[r2SCAN+rVV10] K2PdAs2 (Cmcm): calculated min. direct gap = 0.90 eV
[r2SCAN+rVV10] paracostibite (CoSbS): calculated min. direct gap = 0.66 eV [measured: band gap = 0.69 eV (polycrystal, Arrhenius slope of the intrinsic resistivity above 700 K)]
[HSE06 hybrid DFT] AcGaO3 (R-3c): calculated min. direct gap = 4.98 eV
[HSE06 hybrid DFT] LiLa2RuO6 (P21/c): calculated min. direct gap = 2.53 eV
[HSE06 hybrid DFT] GaAlSb2 (P-4m2): calculated min. direct gap = 1.22 eV, calculated band gap in the presence of spin-orbit coupling = 0.84 eV
[HSE06 hybrid DFT] orthorhombic CaZrO3: calculated min. direct gap = 5.64 eV
[HSE06 hybrid DFT] Tl3OCl (P63/mmc): calculated min. direct gap = 1.99 eV
[HSE06 hybrid DFT] Y2S3 (R-3c): calculated min. direct gap = 3.70 eV [measured: Y2S3 (monoclinic, P21/m): band gap = 2.58 eV]